Compound & Space group & System & measured & Method & Remark & Result \\
\hline
monoclinic NbO2 & P2_1/c, #14 & - & - & r2SCAN with spin–orbit coupling & The undoped crystal's own electrons and holes change the coefficient by 10 μV/K or more up to 10¹⁹ per cm³ at 600 K and up to 10²⁰ at 900 K, and the second set's often at heavier doping and lower temperature too. Those values, of which some even have their sign reversed, hang on the gap, and on giving electrons and holes the same relaxation time. r2SCAN usually makes a gap too narrow. HSE06 gives these bands a gap of 1.16 eV & undoped electrical conductivity over relaxation time along the best-conducting direction at room temperature 0.0017 ×10¹⁸ per Ω m s; undoped electrical conductivity over relaxation time along the best-conducting direction at 600 K 0.26 ×10¹⁸ per Ω m s; undoped electrical conductivity over relaxation time along the best-conducting direction at 900 K 1.9 ×10¹⁸ per Ω m s; second-largest principal value of intrinsic σ/τ at room temperature 0.0013 ×10¹⁸ per Ω m s; second-largest principal value of intrinsic σ/τ at 600 K 0.21 ×10¹⁸ per Ω m s; second-largest principal value of intrinsic σ/τ at 900 K 1.5 ×10¹⁸ per Ω m s \\
trigonal AlCaSiH & P3m1, #156 & conduction-band electrons & - & HSE06 with spin–orbit coupling & - & Seebeck coefficient S at room temperature and doping concentration 1e+18 cm⁻³ -539 uV/K; Seebeck coefficient S at room temperature and doping concentration 1e+19 cm⁻³ -342 uV/K; Seebeck coefficient S at room temperature and doping concentration 1e+20 cm⁻³ -152 uV/K; Seebeck coefficient S at room temperature and doping concentration 1e+21 cm⁻³ -32 uV/K \\
orthorhombic MoYO3 & Pnma, #62 & - & - & HSE & - & electronic contribution to the dielectric constant 5.25; refractive index (RI) 2.29; refractive index anisotropy (Δn) 0.118; sub-bandgap reflectance 0.154; α_e 8.66 Å³ per formula unit \\
orthorhombic Ga2SeS2 & Imm2, #44 & - & - & r2SCAN with spin–orbit coupling & The undoped crystal's own electrons and holes change the coefficient by 10 μV/K or more up to 10¹⁸ per cm³ at 900 K, and the second set's often at heavier doping and lower temperature too. Those values hang on the gap, and on giving electrons and holes the same relaxation time. r2SCAN usually makes a gap too narrow. HSE06 gives these bands a gap of 1.66 eV & undoped electrical conductivity over relaxation time along the a axis at 600 K 0.00016 ×10¹⁸ per Ω m s; undoped electrical conductivity over relaxation time along the a axis at 900 K 0.012 ×10¹⁸ per Ω m s; ratio of b-axis electrical conductivity to relaxation time at 600 K without doping 5.4e-05 ×10¹⁸ per Ω m s; ratio of b-axis electrical conductivity to relaxation time at 900 K without doping 0.0035 ×10¹⁸ per Ω m s; undoped conductivity σ along lattice vector c divided by scattering time τ at 600 K 8.2e-05 ×10¹⁸ per Ω m s; undoped conductivity σ along lattice vector c divided by scattering time τ at 900 K 0.0054 ×10¹⁸ per Ω m s \\
cubic Pt2Fe2O7 & Fd-3m, #227 & at 600 kelvin & - & r2SCAN+U & - & frequency at 50% cumulative lattice thermal conductivity 56 cm-1; frequency at 90% cumulative lattice thermal conductivity 172 cm-1 \\
Ruddlesden-Popper Sr2TiO4 & I4/mmm & - & electronic permittivity 4.5 (powder, infrared reflectivity fit) & HSE & - & electronic contribution to the dielectric constant 4.21; refractive index (RI) 2.05; refractive index anisotropy (Δn) 0.030; sub-bandgap reflectance 0.119; α_e 11.7 Å³ per formula unit \\
GaAl2VO6 & R3 & - & - & r2SCAN+U and HSE06 & - & low-frequency dielectric constant 13.3 \\
hexagonal GaSr3N3 & P6_3/m, #176 & - & - & r²SCAN & - & maximum phonon frequency 615 cm-1; highest zone-centre LO frequency 615 cm-1; mean phonon frequency 257 cm-1; Debye temperature from the mean lattice vibrational frequency 494 K; largest frequency gap in the phonon band structure 90 cm-1; zero-point energy 47.9 meV atom⁻¹ \\
cubic Ga3Er & Pm-3m, #221 & - & - & r²SCAN & - & electron–phonon mass-enhancement parameter λ 0.68; percentage of the electron-phonon coupling constant λ from the three lowest branches 35 %; critical temperature for superconductivity with the 4f electrons treated as nonmagnetic 3.2 K; anisotropic superconducting T_c neglecting 4f magnetic moments 3.3 K; critical temperature T_c from McMillan's formula with 4f magnetism ignored 3.4 K; critical temperature T_c from the Allen–Dynes formula with the 4f electrons treated as nonmagnetic 3.5 K \\
CuMgInTe3 & Cm & electrons & - & HSE06 with spin–orbit coupling & - & maximum PF/τ at room temperature 4.9 ×10¹⁰ W/(m K² s); maximum PF/τ at 600 K 16 ×10¹⁰ W/(m K² s); maximum PF/τ at 900 K 30 ×10¹⁰ W/(m K² s) \\
monoclinic Sn2TeSe3 & Pm, #6 & at 300 kelvin & - & r2SCAN+rVV10 & - & κ_L ∥ a (within one 100 nm grain) 0.51 W/(m K); lattice thermal conductivity along the b axis within a single 100 nm grain 4.1 W/(m K); κ_L along c in a single 100 nm grain 4.0 W/(m K) \\
kesterite-type ZnCu2GeTe4 & - & at 300 kelvin & - & r2SCAN+rVV10 & - & median MFP of heat-carrying phonons 150 nm; median group velocity of heat-carrying phonons 2.1 km/s; median phonon scattering time for heat-carrying modes 74 ps \\